Task: estimate the M06-HF result for InO (indium(II) oxide) (space group I4/mmm, No. 139) (at p = 4 GPa).
Answer: theoretical band gap 8.05 eV

Q: What does optPBE-vdW give for Tl2SBr2Cl4 (space group I4/mmm, No. 139)?
A: The theoretical band gap is 1.55 eV.

Q: What does SOGGA11 give for the cesium iridium selenide CsIrSe2 (space group P6_3/mmc, No. 194)?
A: The theoretical band gap is 1.03 eV.

Q: What does HSE06 give for zircon-type lutetium(III) phosphate (space group I4_1/amd, No. 141) (uniaxially strained by -3% along [001])?
A: The theoretical band gap is 8.22 eV.
In the lab, unstrained LuPO4 (I41/amd) shows an optical gap of 8.6 eV (host exciton creation energy).

Q: What does GW (G0W0 from r2SCAN) give for Ga2Al3P4As (space group Imm2, No. 44) (at p = 2 GPa)?
A: The theoretical band gap is 2.20 eV.

Task: estimate the PBEsol+U result for Cu2NiSiO4 (space group P2/m, No. 10).
Answer: theoretical band gap 1.76 eV

Q: What does HSE06 give for Pt2NiGa intermetallic (space group P4/mmm, No. 123)?
A: The theoretical band gap is 0.00 eV.

Q: What does HSE06 give for CaPbSSe (space group R3m, No. 160)?
A: The theoretical band gap is 2.20 eV.

Task: estimate the HSE06 result for Ba4Ag2AsP (space group P2/m, No. 10).
Answer: theoretical band gap 1.12 eV

Task: estimate the vdW-DF-cx result for the potassium aluminum phosphide K3AlP2 (space group Ibam, No. 72) (+2.4% biaxial strain in (001), no Poisson relaxation).
Answer: theoretical band gap 0.87 eV

Task: estimate the HISS result for gamma-trigermanium tetranitride (space group Fd-3m, No. 227).
Answer: theoretical band gap 4.04 eV

Q: What does r2SCAN-L give for GaAl5N6 (space group P31m)?
A: The theoretical band gap is 4.12 eV.